{"compound": "orthorhombic Sr2GeO4", "space_group": "Ama2, #40", "method": "r2SCAN", "remark": "without LO-TO splitting", "highest Γ-point phonon frequency [1/cm]": 748}
{"compound": "NiAs-type TiS", "system": "shear strain of +1.5% between the [11-20] and [1-100] directions", "method": "PBEsol", "remark": "without LO-TO splitting", "highest Γ-point phonon frequency [1/cm]": 362}
{"compound": "monoclinic K2HgSiS3Se", "space_group": "Cm, #8", "method": "PBEsol", "remark": "without LO-TO splitting", "highest Γ-point phonon frequency [1/cm]": 517}
{"compound": "orthorhombic SrCaMg4Si2Sn2", "space_group": "Amm2, #38", "method": "PET-MAD-S 1.6 (machine-learned potential)", "remark": "without LO-TO splitting", "highest Γ-point phonon frequency [1/cm]": 318}
{"compound": "Sc2MoAl2Ga", "space_group": "C2/m", "method": "HSE06", "remark": "without LO-TO splitting", "highest Γ-point phonon frequency [1/cm]": 427}
{"compound": "rock-salt InN", "space_group": "Fm-3m", "system": "+1% uniaxial strain along [111], other dimensions held", "method": "GFN1-xTB (tight binding)", "remark": "without LO-TO splitting", "highest Γ-point phonon frequency [1/cm]": 252, "experimental value": "InN (F-43m): highest zone-centre phonon 457 cm⁻¹ (film, Raman scattering)"}
{"compound": "monoclinic TlCl2Br", "space_group": "Cm, #8", "method": "SevenNet-l3i5+D3(BJ) (machine-learned potential)", "remark": "without LO-TO splitting", "highest Γ-point phonon frequency [1/cm]": 226}
{"compound": "Cu4AgIn", "space_group": "Cmmm", "method": "MACE-MPA-0 (machine-learned potential)", "remark": "without LO-TO splitting", "highest Γ-point phonon frequency [1/cm]": 201}
{"compound": "Al2B2P3As", "space_group": "P3m1", "method": "BEEF-vdW", "remark": "without LO-TO splitting", "highest Γ-point phonon frequency [1/cm]": 712}
{"compound": "orthorhombic Mo2VN3", "space_group": "Amm2, #38", "method": "SevenNet-0 (machine-learned potential)", "remark": "without LO-TO splitting", "highest Γ-point phonon frequency [1/cm]": 542}
{"compound": "monoclinic NaHSe", "space_group": "P2_1/m, #11", "method": "PET-OMAD-S (machine-learned potential)", "remark": "without LO-TO splitting", "highest Γ-point phonon frequency [1/cm]": 2201}
{"compound": "BeSe", "space_group": "P4/nmm", "system": "+0.5% uniaxial strain along [100]", "method": "r2SCAN+D3(BJ)", "remark": "without LO-TO splitting", "highest Γ-point phonon frequency [1/cm]": 617, "experimental value": "BeSe (F-43m): highest zone-centre phonon 501 cm⁻¹ (film, Raman scattering)"}
{"compound": "rhombohedral BaAl2TiO6", "space_group": "R-3, #148", "method": "PET-OMat-S (machine-learned potential)", "remark": "without LO-TO splitting", "highest Γ-point phonon frequency [1/cm]": 638}
{"compound": "rhombohedral SiBiTe3", "space_group": "R-3, #148", "method": "r2SCAN+D3(BJ)", "remark": "without LO-TO splitting", "highest Γ-point phonon frequency [1/cm]": 496}
{"compound": "hexagonal InGaS3", "space_group": "P6_3/mmc, #194", "method": "vdW-DF3-opt2", "remark": "without LO-TO splitting", "highest Γ-point phonon frequency [1/cm]": 361}
{"compound": "tetragonal HfTi3C2N2", "space_group": "I4/mmm, #139", "method": "GFN1-xTB (tight binding)", "remark": "without LO-TO splitting", "highest Γ-point phonon frequency [1/cm]": 715}
{"compound": "CaYNi2", "space_group": "P4/mmm", "method": "r2SCAN", "remark": "without LO-TO splitting", "highest Γ-point phonon frequency [1/cm]": 218}
{"compound": "Si4C3Ge", "space_group": "Pmm2", "method": "PBEsol", "remark": "without LO-TO splitting", "highest Γ-point phonon frequency [1/cm]": 798}
{"compound": "tetragonal V2Al", "space_group": "I4/mmm, #139", "method": "LDA", "remark": "without LO-TO splitting", "highest Γ-point phonon frequency [1/cm]": 359}
{"compound": "tetragonal MoMnAl", "space_group": "I4mm, #107", "method": "r2SCAN", "remark": "without LO-TO splitting", "highest Γ-point phonon frequency [1/cm]": 377}
{"compound": "TiCr2", "space_group": "Fd-3m", "system": "+3% biaxial strain in the (001) plane", "method": "PBEsol", "remark": "without LO-TO splitting", "highest Γ-point phonon frequency [1/cm]": 401}
{"compound": "hexagonal BaRh3B2", "space_group": "P6/mmm, #191", "method": "r2SCAN", "remark": "without LO-TO splitting", "highest Γ-point phonon frequency [1/cm]": 545}
{"compound": "tetragonal Ca3ZnN2O", "space_group": "P4/mmm, #123", "method": "PBEsol", "remark": "without LO-TO splitting", "highest Γ-point phonon frequency [1/cm]": 691}
{"compound": "hexagonal Pt5In", "space_group": "P-62m, #189", "method": "HSEsol", "remark": "without LO-TO splitting", "highest Γ-point phonon frequency [1/cm]": 182}
{"compound": "rhombohedral CdPbF6", "space_group": "R-3, #148", "method": "r2SCAN", "remark": "without LO-TO splitting", "highest Γ-point phonon frequency [1/cm]": 540}
{"compound": "tetragonal HfPdAl2", "space_group": "P4/mmm, #123", "method": "HISS", "remark": "without LO-TO splitting", "highest Γ-point phonon frequency [1/cm]": 332}
{"compound": "GeSi10C", "space_group": "P3m1", "system": "-2% biaxial strain in the (0001) plane", "method": "MACE-MPA-0 (machine-learned potential)", "remark": "without LO-TO splitting", "highest Γ-point phonon frequency [1/cm]": 647}
{"compound": "Cu3AsSe4", "space_group": "P-43m", "method": "HSEsol", "remark": "without LO-TO splitting", "highest Γ-point phonon frequency [1/cm]": 254}
{"compound": "orthorhombic PdNi5", "space_group": "Cmmm, #65", "method": "PBEsol", "remark": "without LO-TO splitting", "highest Γ-point phonon frequency [1/cm]": 285}
{"compound": "trigonal GeSi5C5Sn", "space_group": "P3m1, #156", "system": "ε_biax = +1.6% in the (0001) plane", "method": "GFN1-xTB (tight binding)", "remark": "without LO-TO splitting", "highest Γ-point phonon frequency [1/cm]": 829}
{"compound": "L12 NbRu3", "space_group": "Pm-3m", "system": "-2.4% biaxial strain in the (111) plane", "method": "r2SCAN", "remark": "without LO-TO splitting", "highest Γ-point phonon frequency [1/cm]": 235}
{"compound": "Cu3Ti-type Cu3Sn", "method": "HISS", "remark": "without LO-TO splitting", "highest Γ-point phonon frequency [1/cm]": 211}